According to DFT-r2SCAN, Zn2InGaP2O2 (Pm) (2 + 2 superlattice) has a density of 5.077 g/cm3, an average nearest-neighbor distance ⟨d_NN⟩ of 2.135 Å, a cell parameter a of 6.052 Å, a b of 3.758 Å, a lattice constant c of 11.77 Å and a cell angle beta (conventional cell) of 90.03 degrees.
According to DFT-PBEsol, FeNi4Pt (Amm2, no. 38) has a density of 11.81 g/cm3, an average nearest-neighbor distance ⟨d_NN⟩ of 2.469 Å, a cell parameter a of 3.581 Å, a b of 3.580 Å, a lattice constant c of 10.65 Å and a mean Ni–neighbor distance (12 nearest neighbors) of 2.523 Å.
At the DFT-r2SCAN level, Co2Os3Ru3Sc4 (R-3m, no. 166) (superlattice with 2/2 periodicity) shows a density of 10.33 g/cm3, an average nearest-neighbor distance ⟨d_NN⟩ of 2.682 Å, a cell parameter a of 5.140 Å, a lattice constant c of 49.39 Å, a mean Ru–neighbor distance (6 nearest neighbors) of 2.555 Å and a mean Os–neighbor distance (6 nearest neighbors) of 2.563 Å.
At the DFT-HSE06 level, AlFeIrTi (F-43m, no. 216) shows a density of 10.26 g/cm3, an average nearest-neighbor distance ⟨d_NN⟩ of 2.570 Å, a cell parameter a of 5.934 Å and a mean Al–neighbor distance (8 nearest neighbors) of 2.570 Å.
At the r2SCAN+D3(BJ) level, AsBr2MoPW (P3m1, no. 156) (superlattice with 1/1 periodicity) shows a density of 7.643 g/cm3, an average nearest-neighbor distance ⟨d_NN⟩ of 2.530 Å, a cell parameter a of 3.254 Å, a lattice constant c of 12.93 Å, a mean As–neighbor distance (3 nearest neighbors) of 2.538 Å and a mean P–neighbor distance (3 nearest neighbors) of 2.453 Å.
According to DFT-r2SCAN, RhLi2Ga (P21/m) has a density of 5.670 g/cm3, an average nearest-neighbor distance ⟨d_NN⟩ of 2.470 Å, a cell parameter a of 5.056 Å, a b of 4.327 Å, a lattice constant c of 5.344 Å and a cell angle beta (conventional cell) of 110.9 degrees.
According to DFT-r2SCAN, NbPtSi (Pnma, no. 62) has a density of 11.52 g/cm3, an average nearest-neighbor distance ⟨d_NN⟩ of 2.486 Å, a cell parameter a of 6.463 Å, a b of 3.820 Å, a lattice constant c of 7.385 Å and a mean Nb–neighbor distance (15 nearest neighbors) of 2.978 Å. Experiment gives NbPtSi (Pnma) a = 6.411, b = 3.817, c = 7.356 Å (powder XRD, on the paper's own axes).
According to DFT-PBEsol, Mg2Cd4AlGa (C2/m) (2 + 2 superlattice) has a density of 6.154 g/cm3 and a cell angle beta (conventional cell) of 90.04 degrees.
According to DFT-PBEsol, Zr2Mn2Zn6CuHg (R3m) (2 + 2 superlattice) has a density of 8.824 g/cm3, an average nearest-neighbor distance ⟨d_NN⟩ of 2.601 Å, a cell parameter a of 4.990 Å, a lattice constant c of 49.67 Å, a mean Cu–neighbor distance (6 nearest neighbors) of 2.430 Å and a mean Hg–neighbor distance (6 nearest neighbors) of 2.615 Å.
At the DFT-r2SCAN level, Co2MgSn2Zn3 (P3m1, no. 156) shows a density of 7.435 g/cm3, an average nearest-neighbor distance ⟨d_NN⟩ of 2.522 Å, a cell parameter a of 4.271 Å, a lattice constant c of 8.140 Å and a mean Sn–neighbor distance (3 nearest neighbors) of 2.468 Å.
According to DFT-PBEsol, Al2Ni2Ti (R3m, no. 160) has a density of 5.538 g/cm3, an average nearest-neighbor distance ⟨d_NN⟩ of 2.508 Å, a cell parameter a of 2.727 Å, a lattice constant c of 30.61 Å and a mean Ni–neighbor distance (12 nearest neighbors) of 2.621 Å.
According to DFT-r2SCAN, Co2IrPtZr8 (P422, no. 89) (superlattice with 1/1 periodicity) has a density of 8.822 g/cm3, an average nearest-neighbor distance ⟨d_NN⟩ of 2.761 Å, a cell parameter a of 6.468 Å, a lattice constant c of 5.555 Å, a mean Pt–neighbor distance (10 nearest neighbors) of 2.793 Å and a mean Ir–neighbor distance (10 nearest neighbors) of 2.761 Å.
At the DFT-PBEsol level, epsilon-triiron nitride shows a density of 7.788 g/cm3, an average nearest-neighbor distance ⟨d_NN⟩ of 1.877 Å, a cell parameter a of 4.579 Å, a lattice constant c of 4.264 Å and a mean Fe–neighbor distance (2 nearest neighbors) of 1.877 Å. Experiment gives it a density of 7.353 g/cm³ (X-ray density) and a = 4.677, c = 4.371 Å (ε).
According to DFT-r2SCAN, CdHgSSe (R-3m, no. 166) (superlattice with 4/4 periodicity) has a density of 7.991 g/cm3, an average nearest-neighbor distance ⟨d_NN⟩ of 2.785 Å, a cell parameter a of 3.959 Å, a lattice constant c of 77.91 Å, a mean Se–neighbor distance (6 nearest neighbors) of 2.844 Å and a mean S–neighbor distance (6 nearest neighbors) of 2.764 Å.
According to DFT-r2SCAN, AgAuBaCuPt2 (Pma2, no. 28) (superlattice with 2/2 periodicity) has a density of 12.42 g/cm3, an average nearest-neighbor distance ⟨d_NN⟩ of 2.769 Å, a cell parameter a of 8.690 Å, a b of 5.690 Å, a lattice constant c of 9.691 Å and a mean Cu–neighbor distance (8 nearest neighbors) of 2.710 Å.
According to DFT-r2SCAN, Cu2GeSe2Te (Cmc21, no. 36) has a density of 5.790 g/cm3, an average nearest-neighbor distance ⟨d_NN⟩ of 2.421 Å, a cell parameter a of 11.91 Å, a b of 6.989 Å, a lattice constant c of 6.687 Å and a mean Te–neighbor distance (4 nearest neighbors) of 2.612 Å.
According to DFT-r2SCAN, PtGe2 (platinum digermanide) (Fm-3m, no. 225) has a density of 10.39 g/cm3, an average nearest-neighbor distance ⟨d_NN⟩ of 2.604 Å, a cell parameter a of 6.014 Å and a mean Ge–neighbor distance (4 nearest neighbors) of 2.604 Å.
According to DFT-PBEsol, Br2Cl2Li2Mn (Cmmm, no. 65) (superlattice with 1/1 periodicity) has a density of 3.368 g/cm3, an average nearest-neighbor distance ⟨d_NN⟩ of 2.561 Å, a cell parameter a of 7.787 Å, a b of 10.13 Å, a lattice constant c of 3.744 Å and a mean Br–neighbor distance (4 nearest neighbors) of 2.682 Å.
At the DFT-r2SCAN level, Ir4SiSnZr2 (C2/m, no. 12) (superlattice with 2/2 periodicity) shows a density of 13.41 g/cm3, an average nearest-neighbor distance ⟨d_NN⟩ of 2.602 Å, a cell parameter a of 10.89 Å, a b of 3.467 Å, a lattice constant c of 14.40 Å and a cell angle beta (conventional cell) of 90.49 degrees.
According to DFT-r2SCAN, CNZr2 (P4/mmm, no. 123) (superlattice with 1/1 periodicity) has a density of 6.886 g/cm3, an average nearest-neighbor distance ⟨d_NN⟩ of 2.323 Å, a cell parameter a of 3.289 Å, a lattice constant c of 4.647 Å, a mean N–neighbor distance (6 nearest neighbors) of 2.325 Å and a mean C–neighbor distance (6 nearest neighbors) of 2.325 Å.
At the DFT-HSE06 level, C2MgN4Zn (R-3m, no. 166) (superlattice with 1/1 periodicity) shows a density of 3.248 g/cm3, an average nearest-neighbor distance ⟨d_NN⟩ of 1.465 Å, a cell parameter a of 3.270 Å, a lattice constant c of 28.11 Å, a mean Mg–neighbor distance (6 nearest neighbors) of 2.198 Å and a mean Zn–neighbor distance (6 nearest neighbors) of 2.193 Å.
According to DFT-r2SCAN, Zr4RhAg (Cmmm) has a density of 7.896 g/cm3, an average nearest-neighbor distance ⟨d_NN⟩ of 2.910 Å, a cell parameter a of 4.717 Å, a b of 10.90 Å, a lattice constant c of 4.708 Å and a mean Ag–neighbor distance (8 nearest neighbors) of 2.912 Å.
At the DFT-HSE06 level, PbSeSnTe (Pm, no. 6) (superlattice with 1/1 periodicity) shows a density of 6.807 g/cm3, an average nearest-neighbor distance ⟨d_NN⟩ of 2.909 Å, a cell parameter a of 7.459 Å, a b of 4.331 Å, a lattice constant c of 8.389 Å and a cell angle beta (conventional cell) of 106.5 degrees.
At the DFT-PBEsol level, Ni2TiZr (C2/m, no. 12) (superlattice with 2/2 periodicity) shows a density of 7.210 g/cm3, an average nearest-neighbor distance ⟨d_NN⟩ of 2.518 Å, a cell parameter a of 9.591 Å, a b of 3.109 Å, a lattice constant c of 7.925 Å and a cell angle beta (conventional cell) of 90.20 degrees.